Benchmark for Bi2In4S9 (P21/m)

Volume
- calculated, r²SCAN+rVV10: 23.48 Å³/atom
- calculated, HSE06+D3: 22.4 Å³/atom
- expt.: 23.40 Å³/atom (diffraction)